formula; space group; theory; cell volume per atom [A^3/atom]; experimental value
cubic TlRbCl2; Fm-3m; r²SCAN+rVV10; 28.3; -
orthorhombic ZrLu2CaN4; Fmm2; DFT (r2SCAN); 13.3; -
monoclinic CoMgY2O6; P21/c; r²SCAN+U; 10.7; -
Cs2Co3S4; Ibam; r²SCAN+rVV10; 23.9; volume 24.73 Å³/atom (diffraction)